Computed values

[HSE06+D3] SeS (space group P1): calculated Eg^dir = 3.062 eV
[GGA-PBEsol] BaNbO3 (space group P63/mmc): volume = 14 Å³/atom; vs experiment: BaNbO3 (Pm-3m): volume 13.18 Å³/atom (diffraction)
[HSE06 hybrid DFT] C40 TiSi2 (space group P6222), +2% biaxial strain in the (10-10) plane, other dimensions held: calculated energy band gap = 0.0 eV; vs experiment: unstrained TiSi2 (Fddd): band gap 0 eV (a metal, no gap)
[PET-OMAD-S (machine-learned potential)] Sc3In2Al2N7 (space group R3m): G_VRH = 129.3 GPa, modulus of elasticity (Hill average) = 319.0 GPa, elastic stiffness constant C11 = 392.9 GPa, elastic stiffness constant C12 = 121.8 GPa, elastic stiffness constant C13 = 87.36 GPa, elastic stiffness constant C33 = 419.4 GPa
[r2SCAN meta-GGA] MnNiSn4 (space group P4/mmm, tetragonal) (remark: not the ground state): DOS within ~0.2 eV of EF = 0.388 states/eV per atom, spin polarization P close to the Fermi level = 7.45 %, largest single-site spin moment (m_max) = 3.753 μ_B
[GGA-PBEsol] kotulskite (PdTe) (space group P63/mmc, hexagonal), +1.12% shear, axes [0001] and [1-100]: DOS within ~0.2 eV of EF = 0.494 states/eV per atom, mean magnitude of the group velocity on the Fermi surface = 6.045 10⁵ m/s, E_strained − E_unstrained = 0.171 meV atom⁻¹, shear stress τ = 0.236 GPa
[DFT-LDA] BN (space group Fmm2, orthorhombic): calculated Eg^dir = 4.348 eV; vs experiment: BN (hexagonal (layered), P63/mmc): smallest direct gap 6.42 eV (film, 300 K, photocurrent excitation spectroscopy)
[r2SCAN meta-GGA] WMoP2Sb2 (space group Cm, monoclinic), biaxial ε∥ = -2.4%, (001) plane: volume = 17 Å³/atom